Simulation summary

formula  symmetry  case  theory  remark  result  observed
HfGe₂O₆  P4₂/mnm  -  DFT-r2SCAN  -  density 7.46 g/cc; signed distance to the hull of all other phases (positive above) 104 meV/atom; cohesion energy 5.85 eV/atom  -
AlCsS₂  C2/c  -  r2SCAN+rVV10 with independent particles and HSE06's gap, at 589 nm  -  Δn at 589 nm (for hν < direct Eg) 0.064; refractive index n at 589 nm (below the direct band gap) 1.96  -
chalcopyrite-type CuPN₂  -  -  DFT-r2SCAN  -  phonon thermal conductivity κph in the direction where it is highest, from the Boltzmann equation with r2SCAN at 300 K 16.97 W m⁻¹ K⁻¹; lattice thermal conductivity enhancement on isotopic purification at 300 K (r2SCAN) 0.3 %  -
GaNi₄Ge₃  Pmc2₁  -  G0W0@r2SCAN  -  excited-electron lifetime at 2 eV from one-shot GW 9.1 fs; electron IMFP at 2 eV (G0W0) 5.5 nm; electron IMFP at 5 eV (G0W0) 1.54 nm; inelastic lifetime τ of 2 eV holes in the G0W0 approximation 5.5 fs; hot-hole inelastic mean free path λh at 2 eV from one-shot GW 0.5 nm  -
NbLa₂KO₆  P2₁/c  (110) face  DFT-r2SCAN  -  surface energy σ 0.71 J/m²  -
CaMgAl  Imma  -  r2SCAN, from the optical spectrum  -  plasma frequency of the conduction electrons 5.26 eV  -
Ni₃Fe₄  I4/mmm  -  DFT-r2SCAN  -  magnetic moment 1.89 μ_B/atom  -
Ca2Ni3O8  C2/m  temperature: 300  DFT-HSE06  -  phonon thermal conductivity along c at 300 K from Boltzmann transport calculations with the HSE06 hybrid functional 25.42 W m⁻¹ K⁻¹  -
La₄ON₂  R3̄m  -  DFT-PBEsol  -  formation enthalpy -1.68 eV/atom  -
AlZn₄Ag₅  P4/mmm  -  DFT-r2SCAN  -  atomic volume 15.6 Å^3/atom  -
orthorhombic perovskite NbSrO₃  -  -  DFT-r2SCAN  -  lowest intraband plasma frequency over all polarization directions 4.68 eV; largest principal plasma frequency 4.76 eV; intraband plasma frequency for a-axis polarisation 4.69 eV; b-axis plasma energy ħω_p 4.76 eV; c-axis plasma frequency 4.68 eV; RMS Fermi velocity vF,rms 6.67 10⁵ m/s  -
SnAu₂Na₂  C2/c  (110) face  DFT-r2SCAN  -  surface energy σ 0.47 J/m²  -
chalcopyrite GaCuS₂  I4̄2d  -  HSEsol  -  atomic volume 18.3 Å^3/atom  volume 18.72 Å³/atom (diffraction)
SnTi₂CaO₆  Pmc2₁  (010) face  r2SCAN+rVV10  -  surface energy σ 1.18 J/m²  -
fluorite-type CoSi2  Fm-3m  -  DFT-r2SCAN  -  a* minus b* in the CIE L*a*b* colour space 15.5  -
rock salt TiN  Fm3̄m  -  DFT-r2SCAN  -  phonon-limited resistivity at 300 K along the most conductive direction (r2SCAN, with any spin-orbit correction) 16.48 μΩ-cm  -
CrCoSi  Pnma  -  DFT-r2SCAN  without scattering by spins  lattice contribution to the thermal conductivity along a at 300 K (Boltzmann transport, r2SCAN functional) 24.12 W m⁻¹ K⁻¹; κL along b at 300 K (r2SCAN, phonon BTE) 31.30 W m⁻¹ K⁻¹; c-axis lattice thermal conductivity at 300 K from the Boltzmann transport equation with r2SCAN 30.64 W m⁻¹ K⁻¹; lattice contribution to the thermal conductivity at 300 K (directional average, single isotope per element, r2SCAN + BTE) 28.98 W m⁻¹ K⁻¹; phonon thermal conductivity κph in the direction where it is highest, from the Boltzmann equation with r2SCAN at 300 K 31.30 W m⁻¹ K⁻¹  -
Ga₃ZnMg₃  C2/m  -  DFT-r2SCAN  -  formation enthalpy -0.14 eV/atom  -
PtB  R3̄m  -  r2SCAN+D4  -  density 14.84 g/cc; signed distance to the hull of all other phases (positive above) 14 meV/atom; electronic DOS g(EF) 0.17 per eV per atom  PtB (P63/mmc): density 17.253 g/cm³ (X-ray)
NaZnSO₄F  C2/c  -  DFT-HSE06  -  calculated electronic band gap 6.77 eV  -
AlLuSi  Cmcm  -  Ziman's formula (on r2SCAN's electron-phonon coupling, with PBEsol's spin-orbit correction)  -  (1/ρ)(dρ/dT) of the phonon-limited resistivity at 300 K in r2SCAN with any SOC correction 0.387 % per K  -
Cu2ZnSnSeS3  Cm  -  DFT-r2SCAN  -  phonon thermal conductivity κph in the direction where it is highest, from the Boltzmann equation with r2SCAN at 300 K 8.84 W m⁻¹ K⁻¹  -
ZnCaLi  C2/m  -  time-dependent r2SCAN  -  energy loss at the strongest EEL peak by time-dependent density functional theory 10.7 eV  -
W₂InRbO₈  P3̄m1  -  DFT-r2SCAN  -  magnetic moment 0.00 μ_B/atom  -